DFT results

We ran SevenNet-0+D3(BJ) (machine-learned potential) on Pb2SnTiO6 (P4/mmm) and found that its formation enthalpy is -1.94 eV per atom.
When wurtzite GaAs is calculated with DFT (r2SCAN), the mean atomic volume is 22.7 A^3/atom. When GaAs (F-43m) is measured, the volume is 22.59 Å³/atom (diffraction).